Q: What does r²SCAN+rVV10 give for Rb2Te2 (Pbam)?
A: The volume per atom is 39 Å³ per atom.

Task: estimate the HSE06 result for KNbSe3 (Cmc21).
Answer: volume per atom 29 Å³ per atom

When Yb2AlSi2 (P4/mbm) is measured, the volume is 19.34 Å³/atom (diffraction).
Q: What does r2SCAN give for Yb2AlSi2 (Immm)?
A: The volume per atom is 20 Å³ per atom.

Task: estimate the PBE result for HfV2H (P63/mmc).
Answer: volume per atom 13 Å³ per atom

Q: What does r²SCAN+U give for Mn2VWO6 (P1)?
A: The volume per atom is 11 Å³ per atom.

Task: estimate the r²SCAN+U result for KCoIO6 (C2221).
Answer: volume per atom 14 Å³ per atom

Q: What does HSEsol give for LuCu2ScS4 (P3m1)?
A: The volume per atom is 18 Å³ per atom.

Measurements on Li2CO3 (C2/c) find a volume of 9.74 Å³/atom (diffraction).
Task: estimate the HSE06 result for lithium carbonate (Cm).
Answer: volume per atom 9 Å³ per atom

Q: What does r2SCAN give for UAlSi (I41md)?
A: The volume per atom is 21 Å³ per atom.

Q: What does PBE give for Fe5Al3O12 (P1)?
A: The volume per atom is 10 Å³ per atom.

Task: estimate the r2SCAN result for SrRh2H7 (Fd-3m).
Answer: volume per atom 9 Å³ per atom

Q: What does r²SCAN+U give for In2Hf3O9 (C2)?
A: The volume per atom is 12 Å³ per atom.